Calculated properties

We ran PBE+D2 on MgMnSb2 (space group P4/nmm) and found that its density of states within about 0.2 eV of the Fermi level is 0.522 states/eV per atom and its largest spin moment on one atom is 3.185 μB.

We ran DFT-LDA on Ag5CuSn6 (space group P-3m1) and found that its density of states within about 0.4 eV of the Fermi level is 0.338 states/eV per atom.

We ran DFT-LDA on MgAgAs-type LuNiSb and found that its lowest optical phonon at the zone centre (negative if imaginary) is 167.3 cm⁻¹.

When YAlN2 (space group R-3m) is calculated with rev-vdW-DF2, the lowest optical phonon at the zone centre (negative if imaginary) is 159.5 cm⁻¹.

We ran rigid-ion Morse (force field) on cubic BaSnO3 (space group Pm-3m) and found that its volume is 14.0 Å³/atom. Experimentally, it has a volume of 13.87 Å³/atom (diffraction).

When Sr3AlNbO7 (space group I4mm) is calculated with SevenNet-l3i5 (machine-learned potential), the shear modulus (Hill average) is 57.74 GPa, the Young's modulus (Hill average) is 147.1 GPa, the elastic constant C11 is 252.0 GPa, the elastic constant C12 is 76.56 GPa, the elastic constant C13 is 87.18 GPa and the elastic constant C33 is 95.14 GPa.

We ran rev-vdW-DF2 on a sheet of TaMoSeTe3 and found that its density of states within about 0.2 eV of the Fermi level is 0.776 states/eV per atom.

When BaHfFe2Si2 (space group P4mm) (+1.6% (100) biaxial strain) is calculated with SevenNet-0 (machine-learned potential), the volume is 20.5 Å³/atom.

We ran rigid-ion Morse (force field) on Ba4ZrSnO8 (space group C2/m) and found that its lowest optical phonon at the zone centre (negative if imaginary) is 82.41 cm⁻¹.

When LaGa2 (space group P6/mmm) (+0.5% (0001) biaxial strain) is calculated with PET-OMat-S (machine-learned potential), the energy relative to the unstrained cell is 0.514 meV/atom and the mean in-plane stress, positive in tension is 0.684 GPa.

We ran HSE06 hybrid DFT on Sc3Ga2AlN6 (space group P3m1) (+1.5% (0001) biaxial strain) and found that its calculated smallest direct gap is 3.590 eV.

When WSnTe4 (space group P-6m2) is calculated with r2SCAN meta-GGA, the density of states within about 0.2 eV of the Fermi level is 0.349 states/eV per atom.

We ran PBE0 on trigonal Se (space group P3221) (remark: doubtful: it includes the strain energy of another functional's geometry) and found that its energy relative to the P3121 structure is -0.07 meV/atom.

We ran PBE+D3(BJ) on CdI2-type TiTe2 (remark: without LO-TO splitting) and found that its highest zone-center phonon is 283 cm-1.

When AgAuHgSiTe4 (space group I-4) is calculated with GGA-PBE (remark: doubtful: it includes the strain energy of another functional's geometry), the formation energy is -0.07 eV/atom.

When K2Se (space group Fm-3m) (same cell size and shape as K2Te) is calculated with HSE06 hybrid DFT, the calculated smallest direct gap is 2.431 eV.